First-principles data

Within GFN1-xTB (tight binding), BeTe in P42/mnm (at 2 GPa) is found to have an atomic volume of 22 A^3/atom. RbBrF₆ in #166 ((101̄0) biaxial strain, ε = -1.5%) was studied in hybrid DFT (HSE06), where its atomic volume equals 17 A^3/atom. InLaO₃ in #194 ((0001) biaxial strain, ε = -1.2%) was studied in DFT (PBEsol), where its atomic volume equals 15 A^3/atom. Experiment gives unstrained InLaO3 (Pnma) a volume of 13.97 Å³/atom (295 K, diffraction). NbAlPb₂O₆ in #225 was studied in OFR2, where its atomic volume equals 12 A^3/atom. Within DFT (r2SCAN), Ti₂WZr in #225 is found to have an atomic volume of 18 A^3/atom. Within MACE-MPA-0 (machine-learned potential), Sr3PtO4 in I4/mmm is found to have an atomic volume of 16 A^3/atom. Zn₃MgO₂S₂ in #25 was studied in SevenNet-0 (machine-learned potential), where its atomic volume equals 14 A^3/atom. L21 InAu₂Y was studied in SevenNet-l3i5 (machine-learned potential), where its atomic volume equals 22 A^3/atom. Experimentally, InAu2Y (Fm-3m) has a volume of 20.47 Å³/atom (diffraction). Within DFT (r2SCAN), AlGa₂As₃ in #156 ((0001) biaxial strain, ε = +2.4%) is found to have an atomic volume of 24 A^3/atom. Au₃Hf₂Mg in #123 (P = 7.5 GPa) was studied in PET-OMat-S (machine-learned potential), where its atomic volume equals 18 A^3/atom. Within hybrid DFT (HSE06), NiIrWSi₃ in #25 is found to have an atomic volume of 15 A^3/atom. Within DFT (PBEsol), K₃TeO₄Cl in #215 is found to have an atomic volume of 23 A^3/atom.